Simulation summary

monoclinic NbTe2 (C2/m) / r2SCAN meta-GGA / D(E) averaged from about 0.4 eV below to about 0.4 eV above EF: 0.360 states/eV per atom
ordered Ga0.6Al0.4P0.2As0.8 (Cm, no. 8) / PET-OMat-S (machine-learned potential) / elastic Debye temperature θD: 357.9 K
CsRbSnBr6(110) surface (F-43m, no. 216), 3.9 Å slab / MACE-MPA-0 (machine-learned potential) / E_surf: 0.09 J/m^2
PtPd3Ge2Si2 (Pm, no. 6) / DFT-LDA / D(E) averaged from about 0.4 eV below to about 0.4 eV above EF: 0.270 states/eV per atom
ordered Sn0.25Si0.25Ge0.5(11-20) surface (R3m, no. 160), 8.4 Å film with H-terminated surfaces / optB86b-vdW (remark: doubtful: it includes the strain energy of another functional's geometry) / E_surf with the bulk solid and H2 molecules as reference states: 0.379 J/m^2
MoFeCo2P2 (P-62m, no. 189), Co_Fe (q = 0) center, 36-site supercell / DFT (PBE) / D(E) averaged from about 0.4 eV below to about 0.4 eV above EF: 0.762 states/eV per atom / spin polarization around the Fermi energy: -23.43 % / total magnetization of the cell: 15.68 μ_B / largest local magnetic moment (spin contribution): 1.923 μ_B
orthorhombic PdS2 / r²SCAN+rVV10 / volume: 19.0 Å^3/atom; vs lab value: volume 18.99 Å³/atom (diffraction)
Fe3CoPdNi (Amm2, no. 38) / r²SCAN+rVV10 / magnetic moment per atom: 1.83 μB/atom
HfMoSi(001) surface (Pnma, no. 62), 8.2 Å slab / DFT (PBE) / E_surf: 2.41 J/m^2
BN (Fmm2, no. 42), sheet, 5 monolayers / rev-vdW-DF2 / ionization energy: 6.04 eV
TiNiSi2(100) surface (Pmn21, no. 31), 5.7 Å slab / DFT (PBE) / workfunction: 4.42 eV
NiAs-type PtSn (P63/mmc), Ag substituting for Pt, 6.25% Ag / DFT (PBE) / D(E) averaged from about 0.4 eV below to about 0.4 eV above EF: 0.407 states/eV per atom
TiSi (Fm-3m), (110) surface, 7.1 Å film / DFT (PBEsol) / workfunction: 4.51 eV
Bi2Se3(010) surface (Pnma, no. 62), 8.2 Å slab / DFT-LDA / CBM depth below vacuum: 4.30 eV
α-MoO3 (Pnma, no. 62), sheet, 2 monolayers / DFT-LDA / energy of cleavage: 0.41 J/m^2
Ni2AuSn, (110) film, thickness ≈ 9 Å, Si substituted for the outermost Sn / DFT (PBEsol) / workfunction: 5.11 eV
NbTaV2O8 (Pm) / DFT (PBEsol) (remark: doubtful: it includes the strain energy of another functional's geometry) / excess enthalpy over a mechanical mixture of P2/m NbV3O8 and P2/m NbTa3O8: -52.45 meV per atom
SrLa (P-6m2) / SCAN (remark: doubtful: it includes the strain energy of another functional's geometry) / formation enthalpy: 0.18 eV/atom
NaSb(001) surface (P21/c, no. 14), 16.4 Å slab / DFT-LDA / ionization energy: 3.63 eV
Al3Zn (Pm-3m, no. 221) / DFT-LDA / calculated electronic band gap: 0.00 eV
SnSiO4 (P21) / DFT (PBEsol) / calculated largest gap near EF: 2.419 eV / calculated gap between the highest occupied and lowest unoccupied levels: 2.419 eV
TaNbO5 (C2/m, no. 12) / DFT (PBEsol) / volume: 13.8 Å^3/atom
MoSSe (Cm, no. 8), sheet, 1-layer / HSE06@PBE (remark: doubtful) / ionization energy: 5.48 eV
HfZrCN (P4/mmm, no. 123), Ti_Hf center, on 1 of 8 sublattice sites / PET-MAD-S 1.6 (machine-learned potential) / ΔE_sub: 0.36 eV